Calculated properties

RPBE gives a (111) slab of fcc cobalt metal (4.0 Å slab) (remark: doubtful) a work function of 4.99 eV. Experiment gives Co (fcc, Fm-3m) a work function of 5 eV.
PBEsol predicts that a (110) slab of CoMnTiV [P4mm] (8.2 Å slab) has a work function of 4.55 eV.
PBEsol gives a (10-10) slab of CaHgSb [P-62m] (20.7 Å slab) a work function of 3.32 eV.
LDA predicts that a (100) slab of CN5Zr6 [C2/m] (4.8 Å slab) has a work function of 3.21 eV.
PBEsol gives a (010) slab of Mo2Ti [P21/m] (6.6 Å slab) a work function of 4.70 eV.
PBEsol gives a (100) slab of ordered NiGe0.5Si0.5 [P21] (9.2 Å slab) a work function of 4.67 eV.
PBEsol predicts that a (111) slab of bcc molybdenum (3.6 Å slab) has a work function of 4.18 eV. Experimentally, it has a work function of 4.3 eV (single crystal, (111) face, thermionic emission).
PBEsol gives a sheet of 1T-TiSe2 [P-3m1] (2 layers) a work function of 5.41 eV.
PBEsol predicts that a (11-20) slab of thallium bismuth disulfide [R-3m] (6.1 Å slab) has a work function of 4.19 eV.
PBE gives the (001) surface of NaNiSe2 [C2/c] (4.9 Å film) a work function of 4.88 eV.
AM05 predicts that a (010) slab of CSi3Sn2 [Imm2] (11.8 Å slab) has a work function of 4.22 eV.
rev-vdW-DF2 gives a 2D form of arsenolamprite (arsenic) (3-layer) a work function of 4.46 eV. Experiment gives As (R-3m) a work function of 3.75 eV (photoelectric).
r2SCAN gives Al substituting for Ge (site 3 of 3) in a sheet of GeAs (5.56% Al) a work function of 5.65 eV.
PBEsol gives a (10-10) slab of CN2Ti3 [P-3m1] (7.8 Å slab) a work function of 3.90 eV.
PBEsol gives a (100) slab of La2Sb [I4/mmm] (9.3 Å slab) a work function of 2.08 eV.
r2SCAN gives a (110)-cut slab of Hg2K (roughly 9 angstroms thick) a work function of 2.75 eV.
PBEsol predicts that the (001) surface of bcc Fe [Im-3m] (4.3 Å film) has a work function of 3.38 eV. In the lab, it shows a work function of 4.67 eV ((001) face).
PBE+D3(BJ) gives a 2D form of S2SeTi2 [P-3m1] (2-layer) a work function of 4.60 eV.
AM05 predicts that a (001) slab of Cr2S4Ti [C2/m] (5.3 Å slab) has a work function of 4.74 eV.
PBE gives a (11-20)-cut slab of GaInLi3 (about 9 Å thick, with mercury in place of the outermost indium) a work function of 3.66 eV.
PBEsol predicts that the (001) surface of FeSi-type RuSi [P213] (4.7 Å film) has a work function of 4.71 eV.
r2SCAN predicts that a (010)-cut slab of RuSi3W2Zr3 (thickness ≈ 12 Å, indexed as {10-10} in the underlying hexagonal cell, Ti substituted for the outermost Si) has a work function of 3.67 eV.
PBE predicts that a (001) slab of N5Nb2Ti3 [Immm] (15.2 Å slab) has a work function of 3.46 eV.
r2SCAN gives a (001)-cut slab of CoCu2 (about 11 Å thick, with silver in place of the outermost copper) a work function of 4.63 eV.
r2SCAN predicts that a (110) slab of Al2CoCu [P4/mmm] (4.0 Å slab) has a work function of 4.74 eV.
PBE predicts that a (100) slab of AuSi3Sr [I4mm] (6.7 Å slab) has a work function of 3.92 eV.
r2SCAN predicts that a (010) slab of alpha-Bi2Pd (8.7 Å slab) has a work function of 4.28 eV.
LDA predicts that a (110) slab of NiPtSi [F-43m] (3.9 Å slab) has a work function of 5.32 eV.
PW91 predicts that a (001) slab of beta-molybdenum monoboride (4.6 Å slab) has a work function of 4.09 eV.
PBEsol gives the (110) surface of beta-tin Si [I41/amd] (11.8 Å film) a work function of 4.73 eV. When Si (Fd-3m) is measured, the work function is 4.7 eV (single crystal, (110) face, clean reconstructed surface).
LDA gives a (111) slab of ordered Mg0.75Cd0.25 [Pm-3m] (5.0 Å slab) a work function of 4.02 eV.
rev-vdW-DF2 gives a (100) slab of Ge2PbSn [Pmn21] (6.6 Å slab) a work function of 4.81 eV.